DFT results

NbCoB$_{2}$ (Pnma)
functional: PBEsol+DMFT at 600 K with a fixed double counting, paramagnetic
charge gap of the paramagnetic DMFT solution: 0.0 eV
DMFT quasiparticle mass enhancement m*/m$_{b}$: 1.45
Sommerfeld coefficient γ per formula unit from DMFT: 9.3 mJ/(mol K²)
maximum instantaneous local moment along a single axis (DMFT): 1.68 μB
largest long-lived local moment along one axis in paramagnetic DMFT: 0.35 μB

defect chalcopyrite ZnAl$_{2}$Te$_{4}$
functional: r²SCAN+rVV10
density ρ: 4.91 g/cm3
E$_{hull}$ (compound itself excluded from the hull): -24 meV per atom
atomization energy per atom: 3.29 eV/atom
experimental value: density = 4.95 g/cm³ (defect chalcopyrite (uncertain))

YAl$_{2}$N$_{3}$ (Cmc2$_{1}$)
functional: r2SCAN
formation enthalpy: -1.64 eV/atom

Pd5Se8 (F-43m)
functional: r2SCAN
total magnetic moment per atom: 0.00 μB per atom

BaTaO$_{3}$ (Pm$\bar{3}$m)
functional: r2SCAN
formation enthalpy: -3.14 eV/atom

Heusler Co$_{2}$MnSb, (331) surface plane
functional: r2SCAN
vacuum work function: 4.23 eV

BiMo$_{2}$O$_{7}$(O$_{3}$) (P2$_{1}$/m)
functional: r²SCAN+rVV10
atomic volume: 14.1 Å^3/atom
experimental value: volume = 14.95 Å³/atom (diffraction)

CuCd$_{2}$InSe$_{4}$ (Cm)
functional: HSE06
calculated min. direct gap: 0.66 eV
experimental value: CuCd2InSe4 (alloy, F-43m): band gap = 1.05 eV

BaEr$_{2}$NiO$_{5}$ (Immm)
functional: r²SCAN+U
remark: 4f moments left out
largest atomic magnetic moment: 1.60 μB
magnetisation μ$_{0M}$: 0.00 T
E(lowest non-FM order) − E(FM): -60 meV per magnetic atom
experimental value: ordered moment = 7.9 μB (for Er, 4 K, neutron powder diffraction)

SrZn$_{2}$P$_{2}$ (P$\bar{3}$m1), (10$\bar{1}$1) surface plane
functional: r2SCAN
valence band maximum below the vacuum level: 3.74 eV
experimental value: SrZn2P2 (P-3m1): ionisation energy = 5 eV (powder, photoelectron yield spectroscopy)

Ca$_{2}$Al$_{3}$Si (R$\bar{3}$m), (01$\bar{1}$5) surface plane
functional: r2SCAN
vacuum work function: 3.33 eV

InAlSeS$_{2}$ (Cmc2$_{1}$)
functional: HSE06+D3
calculated min. direct gap: 2.77 eV
density ρ: 4.23 g/cm3
E$_{hull}$ (compound itself excluded from the hull): 47 meV per atom

β-Ga2O3 (C2/m)
functional: HSE06
total magnetic moment per atom: 0.00 μB per atom

CuCd$_{2}$GaTe$_{4}$ (I$\bar{4}$2m)
functional: AFQMC on cohesion (with the RPA's size correction)
AFQMC cohesive energy: 2.72 eV/atom
correlation fraction of the cohesive energy (E$_{coh}$^corr/E$_{coh}$): 49 %

ScMoSi (Pnma), (210) surface plane
functional: r2SCAN
vacuum work function: 4.29 eV

TaMnCo4 (F-43m)
functional: r2SCAN
calculated E$_{gap}$: 0.00 eV

KPaO$_{3}$ (Pm$\bar{3}$m), compare: elements
functional: PBEsol
volume calculated with the PBEsol functional: 16.33 Å^3/atom
formation energy calculated with the PBEsol functional: -3.155 eV/atom

Fe5Ge2 (R-3m)
functional: r2SCAN
atomic volume: 12.3 Å^3/atom

Dy$_{2}$FeSi$_{2}$ (C2/m)
functional: r2SCAN
remark: 4f moments left out
total magnetic moment per atom: 0.00 μB per atom

Sc$_{4}$Os$_{7}$Ge$_{6}$ (Im$\bar{3}$m), (321) surface plane
functional: r2SCAN
surface energy per unit area: 1.92 J/m^2

Ho$_{2}$GaSi (P2$_{1}$/m)
functional: r2SCAN
formation enthalpy: -0.85 eV/atom

AlB2-type MnB$_{2}$ (P6/mmm), (11$\bar{2}$3) surface plane
functional: r2SCAN
surface energy per unit area: 2.09 J/m^2

RhPS (P2$_{1}$3)
functional: HSE06
calculated min. direct gap: 2.49 eV
calculated band gap including spin-orbit coupling: 2.23 eV

BaFeO3 (Pm-3m)
functional: PBEsol
formation enthalpy: -2.02 eV/atom

TiSn$_{2}$O$_{6}$ (P4$_{2}$/mnm)
functional: a learned potential, Reuss's bound at 300 K, on a structure that the potential relaxed and DFT didn't
bulk modulus in the Reuss approximation at 300 K computed with a machine-learned force field: 219.1 GPa

BaYTl$_{2}$ (P4/mmm), (001) surface plane
functional: r2SCAN
vacuum work function: 1.87 eV

Al$_{2}$GeSe (I$\bar{4}$2d)
functional: r2SCAN
total magnetic moment per atom: 0.00 μB per atom

SrAg$_{3}$Sb$_{2}$ (P$\bar{3}$m1), (01$\bar{1}$3) surface plane
functional: r2SCAN
surface energy per unit area: 0.51 J/m^2

chalcopyrite CuAlTe$_{2}$
functional: HSEsol
total magnetic moment per atom: 0.00 μB per atom

ZnVO3 (C2/c)
functional: G0W0@HSE06
spin-conserving E$_{g}$^dir (G0W0/HSE06): 2.42 eV
energy separation between spin-up and spin-down conduction band minima from one-shot GW on HSE06: 0.49 eV
E$_{g}$ (G0W0/HSE06): 2.13 eV
splitting between majority- and minority-spin valence band edges in HSE06-based G0W0: 1.94 eV

K3Au3Sb2 (R-3m)
functional: PBEsol
modulus of rigidity: 11 GPa
Young's modulus E: 28 GPa

Ti$_{3}$NbAl$_{2}$C$_{2}$ (P3m1)
functional: r2SCAN
total magnetic moment per atom: 0.00 μB per atom